- Mg2Pt (P6222): SevenNet-l3i5 (machine-learned potential) volume per atom 19.1 Å³/atom
- NiRu3Si8 (Pm-3m, no. 221), fixed Co3NiSi8 cell: PBEsol average DOS within approximately ±0.4 eV of the Fermi level 0.370 states/eV per atom
- Pb2SnTiO6 (P4mm, no. 99), under 12 GPa pressure: LDA volume per atom 12.0 Å³/atom
- L11 PtPd, -2% biaxial strain parallel to (0001): EAM (force field) volume per atom 14.5 Å³/atom
- ordered Cd0.8Zn0.2Se (I-4m2, no. 119), uniaxially strained by +1.6% along [001]: HSEsol calculated Eg^dir 1.435 eV
- Cu2GeSe3 (Cc, no. 9): HSE06 calculated electronic band gap 0.42 eV; vs expt.: band gap = 0.81 eV (300 K, optical absorption edge)
- LaLuO3 (P3m1, no. 156), +0.75% biaxial strain parallel to (0001): PBE+D3(BJ) E_strained − E_unstrained 1.302 meV/atom, direction-averaged in-plane stress σip (positive for tension) 1.908 GPa
- L12 Fe3Pt: PBE length of lattice vector a 3.736 Å, density 11.55 g/cm3, mean nearest-neighbor separation 2.642 Å; vs expt.: a = 3.73 Å (L1_2 cubic)
- Li3Sn2Bi2 (C2/m, no. 12): r²SCAN (remark: doubtful: it includes the strain energy of another functional's geometry) enthalpy of formation -0.17 eV atom⁻¹
- PbCdSSe (Pmm2, no. 25), fixed PbZnSSe cell: PBEsol electron effective mass 0.42 m_e
- TaWS2Se2, isolated sheet, uniaxial strain of -0.8% in the sheet plane, transverse to the shortest primitive vector: PBEsol (remark: doubtful) work function φ 5.59 eV
- CoNi3GeSi3 (Pm, no. 6), +6.75% [100]/[010] shear strain: WC calculated electronic band gap 0.00 eV